Computed values

Sn₂GePb [#156] (uniaxial strain ε = -3% along [0001]) was studied in LDA, where its theoretical band gap equals 0.0 eV.
chalcopyrite AgGaSe₂ [#122] was studied in HSE06@PBE, where its theoretical band gap equals 1.3 eV. Experimentally, AgGaSe2 (I-42d) has a band gap of 1.83 eV.
galena (PbS) (under +2.4% shear between [001] and [110]) was studied in HSE06@PBE, where its theoretical band gap equals 0.7 eV. As measured, unstrained PbS (Fm-3m) has a band gap of 0.41 eV (powder, diffuse reflectance).
cubic BAs [#216] was studied in PBE, where its theoretical band gap equals 1.2 eV. In experiments on it, the band gap is 1.82 eV (zincblende).
LiBiTeO₆ [#74] was studied in HSE06, where its theoretical band gap equals 1.6 eV.
Within HSE06@PBE, HfPtS₂Se₂ [#6] (uniaxial strain ε = -2% along [010]) is found to have a theoretical band gap of 0.9 eV.
Within HSE06, LaGdO₂Te [#156] is found to have a theoretical band gap of 1.8 eV.
Within PBE0@PBE, 3R-WSe2 [R3m] is found to have a theoretical band gap of 2.1 eV. When WSe2 (2H) is measured, the band gap is 1.2 eV (indirect, bulk, approximate).
Within r2SCAN, ordered Ti₀.₂₅Zr₀.₇₅O₂ [#21] is found to have a theoretical band gap of 3.4 eV.
Within GW (G0W0 from PBE), SnF₂ [#225] (constrained to the PbF₂ lattice) is found to have a theoretical band gap of 4.9 eV.
Within GW (G0W0 from PBE), cubic CsCdCl₃ is found to have a theoretical band gap of 3.7 eV. As measured, CsCdCl3 (P63/mmc) has an optical gap of 4.75 eV (optical absorption).
GeZnSi2O6 [R3] was studied in PW91, where its theoretical band gap equals 3.2 eV.
Within PBEsol, Ti₃PtSi₄ [#6] (uniaxial strain ε = +1% along [001]) is found to have a theoretical band gap of 0.0 eV.
příbramite (CuSbSe₂) [#62] (+2.4% (010) biaxial strain, out-of-plane dimension fixed) was studied in PBEsol0, where its theoretical band gap equals 1.8 eV. As measured, unstrained CuSbSe2 (Pnma) has an optical gap of 1.05 eV.
Within optB88-vdW, PbSi₄C₃Ge₂ [#160] is found to have a theoretical band gap of 0.0 eV.
Within HSE06@PBE, ordered In₀.₅Al₀.₅As₀.₅P₀.₅ [#31] (constrained to the InGaAsP lattice) is found to have a theoretical band gap of 2.0 eV.